Simulation summary

Within PBEsol, Sn2Hg2AsSb3 (space group #1) is found to have a lattice constant a of 6.421 Å, a lattice constant b of 6.434 Å, a lattice constant c of 7.770 Å, a density of 6.837 g/cm³ and a mean distance to the nearest neighbour of 2.704 Å.
CdSiH6 (space group R-3) was studied in PET-MAD-S 1.6 (machine-learned potential), where its elastic constant C44 equals 29.26 GPa, its Poisson's ratio (Hill average) equals 0.119, its longitudinal speed of sound in a polycrystal equals 4.105 km/s, its transverse speed of sound in a polycrystal equals 2.699 km/s and its elastic Debye temperature equals 403.8 K.
Within r2SCAN, Cd2HfZrN4 (space group P2/m) (on the lattice of Mg2HfZrN4) is found to have a shear modulus (Hill average) of 123.2 GPa, a Young's modulus (Hill average) of 327.1 GPa, a Poisson's ratio (Hill average) of 0.327, a longitudinal speed of sound in a polycrystal of 6.897 km/s and a transverse speed of sound in a polycrystal of 3.497 km/s.
VSc2AsO8 (space group #82) was studied in TASK, where its onset of strong absorption (10 per μm) equals 3.497 eV, its reflectance at 589 nm equals 14.89 %, its refractive index at 589 nm equals 2.256, its extinction coefficient at 589 nm equals 0.000, its refractive index at 193 nm equals 2.526 and its extinction coefficient at 193 nm equals 0.766.
Within SCAN+rVV10, CoMoTi4 (space group #65) is found to have a calculated band gap of 0.00 eV.
Sn3Ni3In (space group #8) was studied in HSE06, where its density of states within about 0.2 eV of the Fermi level equals 0.352 states/eV per atom.
WV2CrN4 (space group #187) (ordered P-6m2 structure with 18% unlike-atom pairs) was studied in SevenNet-0 (machine-learned potential), where its volume equals 9.3 Å³ per atom.
V4SeTe7 (space group #156) was studied in rev-vdW-DF2, where its formation energy equals -0.34 eV per atom.
Pb4ZnS4Se (space group #160) was studied in WC (remark: doubtful: it includes the strain energy of another functional's geometry), where its formation energy equals -0.56 eV per atom.
InSr8N4 (space group #166) was studied in BLYP, where its volume equals 31.8 Å³ per atom.
Within Hartree-Fock, KHF2 (space group #194) is found to have a volume of 17.9 Å³ per atom. Experiment gives KHF2 (I4/mcm) a volume of 13.68 Å³/atom (diffraction).
Within PBEsol, FeNaRb2H6 (space group #164) is found to have a density of states within about 0.2 eV of the Fermi level of 0.693 states/eV per atom and a spin polarisation near the Fermi level of -100 %.
Fe3Co3Cu4 (space group P3m1) (on the lattice of Fe3Co3Pd4) was studied in r2SCAN, where its net magnetic moment equals 1.45 μB per atom.
C12H10CuN12 (space group #2) (under biaxial strain of -1.5% in the (001) plane) was studied in r2SCAN+D3(BJ), where its lattice constant a equals 6.161 Å, its lattice constant b equals 6.991 Å, its lattice constant c equals 9.285 Å, its density equals 1.797 g/cm³, its mean distance to the nearest neighbour equals 1.168 Å and its shortest distance from H to its first shell of neighbours equals 1.009 Å.
Within HSE06, Bi4MgO8 (space group #2) is found to have a volume of 15.2 Å³ per atom.
Within evGW@r2SCAN, beta-InSe (space group #194) (uniaxial [0001] strain of +2%, laterally clamped) is found to have a calculated smallest direct gap of 1.687 eV. Experiment gives InSe (P63/mmc) a band gap of 1.34 eV (as the energy of the lowest free exciton, at 17 K, by optical absorption, on a single crystal).
Pd5Ni7Ti2Sc2 (space group #121) was studied in MACE-MPA-0 (machine-learned potential), where its volume equals 13.8 Å³ per atom.
Within r2SCAN, Ni3Cr5 (space group #65) is found to have an elastic Debye temperature of 475.5 K.
Within PBEsol, NiFe2Se4 (space group C2/m) is found to have a volume of 15.5 Å³ per atom.
WAs2 (space group #36) (uniaxial strain ∥ [001]: -1%) was studied in PBEsol, where its density of states within about 0.2 eV of the Fermi level equals 0.212 states/eV per atom, its energy relative to the unstrained cell equals 1.074 meV/atom and its uniaxial stress, positive in tension equals -2.052 GPa.
Within r2SCAN, CoPd3 (space group #194) is found to have a volume of 14.2 Å³ per atom.
Within r2SCAN, Al5Cu2AgNi2 (space group #12) (under biaxial strain of -2.4% in the (010) plane) is found to have a longest distance from Ni to its first shell of neighbours of 2.682 Å and a strain normal to the (010) plane of 1.466 %.
TiTa2Fe3 (space group P4/mmm) was studied in MACE-MPA-0 (machine-learned potential) (remark: without LO-TO splitting), where its highest zone-center phonon frequency equals 276 cm⁻¹.
Pd8Mn (space group #139) (FM) was studied in PBEsol, where its lattice constant a equals 8.204 Å, its lattice constant c equals 3.862 Å, its density equals 11.58 g/cm³ and its mean distance to the nearest neighbour equals 2.707 Å.